Task: estimate the HSE06 hybrid DFT result for tetragonal Ba₂Pt₃AuSn₄ (space group P4̄m2).
Answer: volume 24.6 Å³/atom

Task: estimate the PET-OMat-S (machine-learned potential) result for trigonal Cr₄Zn₂CAs (space group P3̄m1).
Answer: volume 12.3 Å³/atom

Q: What does SevenNet-l3i5 (machine-learned potential) give for rhombohedral Zr₂Mo₂CrC₅ (space group R3m) (-1% uniaxial strain along [0001])?
A: The volume is 11.0 Å³/atom.

Q: What does MACE-MPA-0 (machine-learned potential) give for trigonal La₃YLu₂O₉ (space group P3m1) (+1% uniaxial strain along [0001])?
A: The volume is 14.8 Å³/atom.

As measured, La3FeGaS7 (P63) has a volume of 22.52 Å³/atom (173 K, diffraction).
Task: estimate the DFT (PBEsol) result for hexagonal La₃FeGaS₇ (space group P6₃) (spins alternating (0001) planes).
Answer: volume 21.5 Å³/atom

Task: estimate the DFT (PBEsol) result for orthorhombic BaZn₂O₃ (space group Immm).
Answer: volume 13.1 Å³/atom

Q: What does r2SCAN meta-GGA give for tetragonal BaMn₂Sn₂ (space group I4/mmm)?
A: The volume is 26.6 Å³/atom.

As measured, unstrained W (Im-3m) has a volume of 15.85 Å³/atom (diffraction).
Q: What does WC give for bcc W (-2.25% uniaxial strain along [111])?
A: The volume is 15.6 Å³/atom.

Task: estimate the DFT (PBEsol) result for cubic Ba₂Os₂O₇ (space group Fd3̄m).
Answer: volume 13.8 Å³/atom

Q: What does DFT (PBEsol) give for PbCl2F (space group I4/mmm)?
A: The volume is 32.0 Å³/atom.

Q: What does DFT (PBEsol) give for tetragonal Pd₃Ag₂ (space group P4/mmm) (-1% biaxial strain in the (001) plane)?
A: The volume is 15.2 Å³/atom.

Task: estimate the SevenNet-l3i5 (machine-learned potential) result for tetragonal Zr₂TaMn₃ (space group P4/mmm) (+0.8% uniaxial strain along [001]).
Answer: volume 16.2 Å³/atom

Q: What does MACE-MPA-0 (machine-learned potential) give for trigonal Pt₂AgCuAl₆ (space group P3m1)?
A: The volume is 16.3 Å³/atom.

Q: What does PET-OMat-S (machine-learned potential) give for AuCu3-type PuAl₃?
A: The volume is 19.3 Å³/atom.

Task: estimate the MACE-MPA-0 (machine-learned potential) result for orthorhombic UCo₂Ni₂Pb (space group Imm2).
Answer: volume 15.1 Å³/atom

Q: What does B1WC give for LiAgSO4 (space group I-4)?
A: The volume is 13.7 Å³/atom.